| formula | space group | case | method | remark | highest phonon wavenumber at q = 0 (without LO–TO splitting) [cm⁻¹] | observed |
|---|---|---|---|---|---|---|
| gallium arsenide (GaAs) | - | +0.8% uniaxial deformation along [110] | bond-order (force field) | without LO-TO splitting | 304 | unstrained GaAs (F-43m): highest zone-centre phonon 267.5 cm⁻¹ (zone-centre TO phonon) |
| K₂SnBr₃I₃ | Fmm2 | - | PET-MAD-S 1.6 (machine-learned potential) | without LO-TO splitting | 212 | - |
| Co₂NiRh₂CuAl₆ | Pmm2 | - | MACE-MPA-0 (machine-learned potential) | without LO-TO splitting | 344 | - |
| In2PAs | P-4m2 | +1.5% biaxial strain in the (001) plane | GFN1-xTB (tight binding) | without LO-TO splitting | 322 | - |
| TiCr3O6 | R3 | - | PET-OMat-S (machine-learned potential) | without LO-TO splitting | 554 | - |
| MgZn3Se4 | Pm-3m | - | GGA-PBE | without LO-TO splitting | 225 | - |
| Ta₅CrC₃N₃ | Imm2 | - | PET-OMat-S (machine-learned potential) | without LO-TO splitting | 754 | - |
| rutile germania | - | +1.6% (001) biaxial strain | rigid-ion Morse (force field) | without LO-TO splitting | 943 | unstrained GeO2 (rutile-type, P42/mnm): highest zone-centre phonon 873 cm⁻¹ (300 K, micro-Raman spectroscopy) |